Computed values

[PBE0@PBE] BaHfTe3 (space group Pnma), (100) surface, 4.0 Å film: conduction band minimum below the vacuum level = 3.47 eV
[HSE06+D3(BJ)] 2H β-GaSe, 2D sheet, 3 ML: conduction band minimum below the vacuum level = 3.63 eV [experimental value: GaSe (phase not stated): electron affinity 3.35 eV]
[HSE03] cuprite Cu2O(111), film 12.4 angstroms in thickness: conduction band minimum below the vacuum level = 4.00 eV [experimental value: Cu2O (cuprite, Pn-3m): electron affinity 3.2 eV]
[r²SCAN] ZnO(10-10), film 5.6 angstroms in thickness: conduction band minimum below the vacuum level = 4.29 eV [experimental value: electron affinity 4.6 eV (single crystal, (10-10) face, sputtered and annealed, extrapolated to time zero after annealing, ARUPS)]
[PBE] In2Ga2P3As (space group R3m), (11-20) surface, 4.1 Å film: conduction band minimum below the vacuum level = 3.61 eV
[PBE] Cd5S4Se(100) (space group Imm2, #44), film 6.2 angstroms in thickness: conduction band minimum below the vacuum level = 4.04 eV
[HSE06] Pb3Se2Te(010) (space group C2/c, #15), film 19.8 angstroms in thickness: conduction band minimum below the vacuum level = 4.13 eV
[PBEsol] monoclinic ZrO2(001), film 8.0 angstroms in thickness: conduction band minimum below the vacuum level = 3.28 eV [experimental value: ZrO2 (phase not stated): electron affinity 2.4 eV]
[PBE+rVV10L] 2H-WTe2, 2D sheet, 3 ML: conduction band minimum below the vacuum level = 3.74 eV
[HSEsol] WMoS3Se (space group Pm), sheet, 1 layer (remark: doubtful): conduction band minimum below the vacuum level = 4.05 eV
[PBEsol+D3] GeS2 (space group P42/nmc, #137), 2D sheet, layer count 1: conduction band minimum below the vacuum level = 4.21 eV
[LDA] NbVO5(010) (space group Cm, #8), film 5.6 angstroms in thickness: conduction band minimum below the vacuum level = 5.06 eV
[rSCAN] In3AsSb2 (space group Imm2), (010) surface, 13.5 Å film: conduction band minimum below the vacuum level = 4.22 eV
[PBEsol+D3(BJ)] Cd2HgSTe2 (space group Imm2), (010) surface, 8.9 Å film: conduction band minimum below the vacuum level = 4.59 eV
[PBE+D3(BJ)] BiSbTe3 (space group Cm, #8), 2D sheet, 2 ML: conduction band minimum below the vacuum level = 4.36 eV
[PBEsol] CuInO2(11-20) (space group P3m1, #156), film 3.5 angstroms in thickness: conduction band minimum below the vacuum level = 4.34 eV
[LDA] Sb2Se2Te (space group R3m), sheet, 3 layers (remark: doubtful): conduction band minimum below the vacuum level = 4.58 eV
[vdW-DF-cx] MgS2(11-20) (space group R-3m, #166), film 7.9 angstroms in thickness: conduction band minimum below the vacuum level = 3.97 eV
[PBE0@PBE] Ge2N2O (space group Cmc21), (110) surface, 14.8 Å film: conduction band minimum below the vacuum level = 3.56 eV
[rev-vdW-DF2] GeSb2Se4 (space group R3m, #160), 2D sheet, layer count 1 (remark: doubtful): conduction band minimum below the vacuum level = 5.74 eV
[HSE06@PBE] PbO (space group Pmn21, #31), 2D sheet, 2 ML: conduction band minimum below the vacuum level = 2.52 eV
[PBEsol] Pb5SSe2Te2(11-20) (space group R3m, #160), film 6.6 angstroms in thickness: conduction band minimum below the vacuum level = 4.07 eV
[PBE] chalcopyrite CuGaTe2(110), film 8.6 angstroms in thickness: conduction band minimum below the vacuum level = 3.86 eV
[PBEsol] Si3Ge2Sn(11-20) (space group P3m1, #156), slab thickness 6.0 Å, H-passivated: conduction band minimum below the vacuum level = 3.30 eV
[PBE] Sc5AlN6(100) (space group C2/m, #12), film 13.4 angstroms in thickness: conduction band minimum below the vacuum level = 3.20 eV
[HSE06@PBE] TaNbO5(010) (space group P21/m, #11), film 7.7 angstroms in thickness: conduction band minimum below the vacuum level = 3.31 eV
[PBE] ferroelectric LiTaO3(11-20) (space group R3c, #161), film 10.3 angstroms in thickness: conduction band minimum below the vacuum level = 3.26 eV
[LDA] anatase HfO2(110) (space group I41/amd, #141), film 4.2 angstroms in thickness: conduction band minimum below the vacuum level = 2.97 eV [experimental value: HfO2 (phase not stated): electron affinity 2.7 eV]
[rev-vdW-DF2] HSnPO3 (space group Cc, #9), 2D sheet, layer count 1: conduction band minimum below the vacuum level = 2.27 eV
[HSE06@PBE] GaAlN2(100) (space group Pmn21, #31), film 7.9 angstroms in thickness: conduction band minimum below the vacuum level = 3.11 eV
[rev-vdW-DF2] wurtzite InN (space group P63mc), (10-10) surface, 9.3 Å film: conduction band minimum below the vacuum level = 5.09 eV [experimental value: InN (P63mc): electron affinity 5.8 eV]
[HSE06@PBE] orthorhombic GeS (space group Pnma, #62), 2D sheet, 2 ML: conduction band minimum below the vacuum level = 3.16 eV [experimental value: GeS (Pnma): electron affinity 4.11 eV (photoemission ionisation energy minus band gap)]